Simulation summary

hybrid DFT (HSE06) gives wurtzite cadmium oxide [P6₃mc] a mean atomic volume of 16.3 Å^3/atom. When CdO (Fm-3m) is measured, the volume is 12.94 Å³/atom (diffraction). DFT (r2SCAN) gives KWO₂N [P4mm] a mean atomic volume of 14.7 Å^3/atom.